DFT results

r²SCAN gives Y2NiRh2Si3 in Amm2 a K0 of 148 GPa.

r²SCAN predicts that LaIr4In2Ge4 in I-42m has a K0 of 154 GPa.

r²SCAN predicts that AgCuF3 in P21/c has a K0 of 72 GPa.

r²SCAN gives NdMg2Ni9 in R-3m a K0 of 144 GPa.

r²SCAN predicts that Zr3NbBi in C2/m has a K0 of 101 GPa.

r2SCAN+rVV10 predicts that Sr2Hf3S8 in C2/m has a K0 of 58 GPa.

r²SCAN gives Y3Zn4Si4 in Immm a K0 of 95 GPa.

r2SCAN+rVV10 predicts that SnGeOF2 in C2/m has a K0 of 21 GPa.

r²SCAN predicts that Mn2Fe3Ga3 in Pmmm has a K0 of 114 GPa.

r²SCAN predicts that GdSi2 in P6/mmm has a K0 of 89 GPa.

r²SCAN gives CsMg2Zn2P3 in Pmmm a K0 of 38 GPa.

r²SCAN gives Ca3YZr2N6 in C2/m a K0 of 156 GPa.

r²SCAN gives LaMgCu2Zn in I-4m2 a K0 of 69 GPa.

r2SCAN+rVV10 predicts that Na2Pt(OH)6 in P-3 has a K0 of 39 GPa.

r²SCAN predicts that Sc2CuAg in Fm-3m has a K0 of 92 GPa.

r²SCAN predicts that Sc3GeN in P4/mbm has a K0 of 121 GPa.

r²SCAN gives Sr2Ir2In in C2/c a K0 of 71 GPa.

r²SCAN gives MgNiIrAl in F-43m a K0 of 156 GPa.

r²SCAN predicts that Mg2Co3Si in R-3m has a K0 of 129 GPa.

r²SCAN predicts that Pd4In3 in R-3 has a K0 of 126 GPa.

r²SCAN predicts that Sc4C3 in I-43d has a K0 of 118 GPa. In the lab, it shows a bulk modulus of 157 GPa.

r2SCAN+rVV10 predicts that C7H7ClN2 in Cc has a K0 of 17 GPa.

r2SCAN+rVV10 predicts that CaInP in P4/nmm has a K0 of 47 GPa.

r²SCAN gives CaMg2Zn9 in R-3m a K0 of 75 GPa.